Crystal  Symmetry  Case  Theory  Remark  Result  experiment
AsNbO4  P-4m2  -  DFT-PBEsol  doubtful: the gap is so narrow that the bands may be crossed or inverted  theoretical smallest direct gap 0.863 eV  -
ordered Sn0.25Ge0.25Si0.5O2  C2  -  HSE06@PBE  -  theoretical band gap 5.2 eV  -
GeNiSiTi  Pm  -0.8% equibiaxial strain in (001)  DFT-PBE  -  density of states within about 0.2 eV of the Fermi level 0.594 states/eV per atom; energy relative to the unstrained cell 0.997 meV/atom; mean in-plane stress, positive in tension -1.400 GPa  -
V2S5  Cmmm  at 1.5 GPa  DFT (LDA)  -  density of states within about 0.2 eV of the Fermi level 0.727 states/eV per atom; largest spin moment on one atom 0.002 μB  -
Hf2N  P42/mnm  -  DFT-r2SCAN  -  density of states within about 0.2 eV of the Fermi level 0.384 states/eV per atom  -
ordered Hf0.5Zr0.25Ti0.25O2  Pmm2  under 3 GPa pressure  DFT (LDA)  -  mean electron effective mass 2.02 m_e  -
HgZnS2  Cm  +3% uniaxial strain along [010]  Stillinger-Weber (force field)  -  energy relative to the unstrained cell 5.284 meV/atom; uniaxial stress, positive in tension 2.519 GPa  -
W2Co2CS  Pmn21  +3% uniaxial strain along [010], other dimensions held  PW91  -  density of states within about 0.4 eV of the Fermi level 0.658 states/eV per atom  -
rock-salt CNb  Fm-3m  +2.4% equibiaxial strain in (001)  DFT-r2SCAN  without LO-TO splitting  highest zone-center phonon frequency 532 cm-1  unstrained CNb (Fm-3m): zone-centre TO phonon = 17 THz (zone-centre optical mode, TO and LO not distinguished)
CuNaSe  P4/nmm  +2.4% equibiaxial strain in (110)  DFT-PBE  -  lowest optical phonon at the zone centre (negative if imaginary) 38.83 cm⁻¹  -
Ge3Ni3PtSi  Pm  -0.8% strain applied along the [001] axis  DFT-PBE  -  lattice constant a 5.439 Å; lattice constant b 3.528 Å; lattice constant c 5.887 Å; density 9.071 g/cm³; mean distance to the nearest neighbour 2.378 Å; shortest distance from Pt to its first shell of neighbours 2.458 Å  -
La2O2Se  P-3m1  -  vdW-DF-cx  -  volume 20 Å³/atom  volume = 20.44 Å³/atom (diffraction)
CoNi3GeSi3  Pm  +3% biaxial strain in the (010) plane  r²SCAN+rVV10  -  density of states within about 0.2 eV of the Fermi level 0.297 states/eV per atom  -
EuGa2S2Se2  Pm  +3% biaxial strain in the (001) plane, other dimensions held  DFT-PBE  -  mean distance to the nearest neighbour 2.485 Å; shortest distance from Se to its first shell of neighbours 2.434 Å; longest distance from Se to its first shell of neighbours 2.485 Å  -
Ca6BiSbN2  Fm-3m  -  DFT-PBEsol  -  formation energy -1.1 eV/atom  -
MgZr2O5  Cmcm  -0.75% biaxial strain in the (001) plane  DFT-PBEsol  -  volume 13 Å³/atom  -
Ga5P2As2Sb  Imm2  -  WC  -  mean electron effective mass 0.05 m_e  -
LuNbO8Si2  I-4m2  biaxially strained by +3% in the (001) plane, cell otherwise fixed  DFT (LDA)  -  energy relative to the unstrained cell 26.62 meV/atom; mean in-plane stress, positive in tension 12.29 GPa  -
AsNb4P5Ta2  Imm2  +0.75% equibiaxial strain in (001)  DFT-PBEsol  -  lattice constant a 3.352 Å; lattice constant b 3.367 Å; lattice constant c 33.80 Å; density 8.387 g/cm³; mean distance to the nearest neighbour 2.526 Å; shortest distance from Nb to its first shell of neighbours 2.512 Å  -
MoTe2  -  nanosheet, +1% in-plane biaxial strain  DFT-PBE  -  electron affinity 3.9 eV  -
N3Nb2Ta  C2/m  under 7.5 GPa pressure  revPBE  -  theoretical band gap 0.0 eV  -
ordered Hf0.25Zr0.75O2  Pmm2  strained +6.75% in shear between [100] and [010]  DFT-PBE  -  mean electron effective mass 0.79 m_e  -
cubic LaAlO3  Pm-3m  -1.6% uniaxial strain along [111]  GW (G0W0@PBE)  -  theoretical band gap 4.7 eV  unstrained LaAlO3 (R-3c): band gap = 5.6 eV (single crystal, optical measurement)
AsNaTe2  P4/mbm  -  DFT-r2SCAN  -  density of states within about 0.2 eV of the Fermi level 0.702 states/eV per atom  -